Simulation summary

According to PBEsol, tetragonal YGaN2 (P-4m2) has a theoretical band gap of 0.39 eV. According to WC, TiWIrCu (P4mm) has a theoretical band gap of 0.00 eV. According to HSE06, cubic BN (at a pressure of 6 GPa) has a theoretical band gap of 5.98 eV. Experiment gives BN (cubic, F-43m) at ambient pressure a band gap of 6.5 eV (300 K). At the PBEsol level, rhombohedral BAl3As4 (R3m) shows a theoretical band gap of 0.34 eV. According to GFN1-xTB (tight binding), cubic BAs (at a pressure of 16 GPa) has a theoretical band gap of 1.05 eV. When BAs (cubic (zinc blende), F-43m) at ambient pressure is measured, the band gap is 1.82 eV (single crystal, 300 K, UV-visible absorption). At the HSE06@PBE level, rock-salt CsCl (Fm-3m) shows a theoretical band gap of 6.26 eV. In the lab, CsCl (Pm-3m) shows a band gap of 8.4 eV (approximate, exciton absorption not clearly separated, optical absorption). According to GW (G₀W₀@PBE), rhombohedral AlBAs2 (R3m) has a theoretical band gap of 1.05 eV. At the HSE06@PBE level, 3C-SiC (F-43m) shows a theoretical band gap of 2.27 eV. In experiments on it, the band gap is 2.36 eV (3C, 298 K).